Computed values

## LuPtC2 (P4/nmm), on the lattice of LuNiC2
r²SCAN results
density of states within about 0.2 eV of the Fermi level: 0.185 states/eV per atom

## SnMnNa2Se4 (I-4, #82)
B1WC results
magnetic moment: 0.00 μB/atom

## CdI2, sheet
WC results
electron effective mass: 0.48 m_e

## Sr2BiI (R-3m)
DFT-LDA results
elastic constant C13: 20.55 GPa
elastic constant C33: 34.47 GPa
elastic constant C44: 20.72 GPa
Poisson's ratio (Hill average): 0.259
longitudinal speed of sound in a polycrystal: 2.970 km/s
transverse speed of sound in a polycrystal: 1.695 km/s

## HfSHCl (R3m, #160)
r²SCAN results
remark: doubtful: it includes the strain energy of another functional's geometry
formation energy: -1.52 eV/atom

## Al2Cu2SSe3 (P1, #1)
PET-OMat-S+D3(BJ) (machine-learned potential) results
shear modulus (Hill average): 29.34 GPa
Young's modulus (Hill average): 78.02 GPa
Poisson's ratio (Hill average): 0.329
longitudinal speed of sound in a polycrystal: 5.020 km/s
transverse speed of sound in a polycrystal: 2.532 km/s
elastic Debye temperature: 309.3 K

## L12 Co3Ti, -1.5% [111] uniaxial strain
TASK results
remark: doubtful
density of states within about 0.2 eV of the Fermi level: 0.773 states/eV per atom
mean Fermi velocity: 2.999 10⁵ m/s
spin polarisation near the Fermi level: -91.12 %
largest spin moment on one atom: 1.259 μB

## Se (C2221), +1% uniaxial strain along [100], other dimensions held
GW (G₀W₀@PBE) results
calculated band gap: 1.49 eV
observed: unstrained Se (trigonal): band gap = 1.8 eV (300 K, direct)

## Ru3Ta3GeSi2 (P-62m, #189)
GGA-PBEsol results
volume: 14.7 Å³/atom

## TlSbF4 (C2)
mTASK results
calculated smallest direct gap: 5.896 eV

## CoSr2B2O6 (C2/m, #12), (001) in-plane biaxial strain of +3%, no out-of-plane cell relaxation
r²SCAN results
calculated band gap: 1.09 eV
observed: unstrained CoSr2B2O6 (C2/m): band gap = 3.5 eV (powder, UV-vis diffuse reflectance)

## Cd3STe2 (P3m1, #156)
PET-OMAD-S (machine-learned potential) results
bulk modulus: 44 GPa

## ScBr2I (C2/m, #12)
r2SCAN+D3(BJ) results
volume: 33.3 Å³/atom

## BiCuOTe (P4/nmm, #129)
GGA-PBEsol results
formation energy: -0.59 eV/atom

## Na2H4InO4Cl (P4/nmm)
GGA-PBEsol results
lowest optical phonon at the zone centre (negative if imaginary): 53.64 cm⁻¹
mean electronic relative permittivity: 2.611
long-wavelength refractive index (mean over directions): 1.616
birefringence (extraordinary less ordinary index): -0.027

## Mg4SnSiO8 (P3m1)
BLYP+D3 results
formation energy: -2.68 eV/atom

## Mg3N2 (P-3m1), +1.5% biaxial strain in the (11-20) plane
optB88-vdW results
hole mass (harmonic mean over directions): 0.371 m_e

## Lu2Sr2BaO6 (I4/mmm, #139)
r²SCAN results
formation energy: -3.25 eV/atom

## C5H5NS3 (P-1, #2)
optPBE-vdW results
remark: doubtful: it includes the strain energy of another functional's geometry
formation energy: 0.00 eV/atom

## Y4LaSb5 (I4/m)
r²SCAN results
density: 5.903 g/cm³
mean distance to the nearest neighbour: 3.106 Å
lattice constant a: 9.931 Å
lattice constant c: 6.294 Å
mean distance from the La site to its 6 nearest neighbours: 3.190 Å

## FeMnS2 (P-4m2, #115), (001) in-plane biaxial strain of -1.5%, no out-of-plane cell relaxation
DFT-LDA results
remark: not the ground state
calculated band gap: 0.00 eV

## C18H14O2S2 (P-1, #2), external pressure of 1 GPa
HSE06+D3(BJ) results
volume: 9.7 Å³/atom
observed: C18H14O2S2 (P-1) at ambient pressure: volume = 10.94 Å³/atom (293 K, diffraction)

## ordered SnTe0.25S1.75 (P3m1, #156), +1.5% (0001) biaxial strain
r2SCAN+D3(BJ) results
calculated band gap: 1.14 eV

## RuSr2O4 (I4/mmm, #139), external pressure of 15 GPa
HSE results
calculated band gap: 0.00 eV